Simulation summary

[PBE] monoclinic CsGeBr2Cl (Cm, No. 8): volume = 36.6 Å³/atom
[SevenNet-l3i5 (machine-learned potential)] rhombohedral Ba3Zr2Nb2O12 (R-3m, No. 166): volume = 15.1 Å³/atom
[PBEsol+U] cubic MgCr2Se4 (Fd-3m, No. 227): volume = 22.0 Å³/atom
[SevenNet-0 (machine-learned potential)] monoclinic InGa2AlO6 (Cm, No. 8): volume = 11.5 Å³/atom
[PBE+D4] CuAu-type InGaP2: volume = 22.7 Å³/atom
[PBE] monoclinic Ta3S2O2 (Pm, No. 6): volume = 16.9 Å³/atom
[Stillinger-Weber (force field)] tetragonal HgCd2SeTe2 (I-4m2, No. 119): volume = 31.7 Å³/atom
[SevenNet-0 (machine-learned potential)] alpha-quartz SiO2 (P3121): volume = 13.4 Å³/atom; vs experiment: volume = 12.55 Å³/atom (diffraction)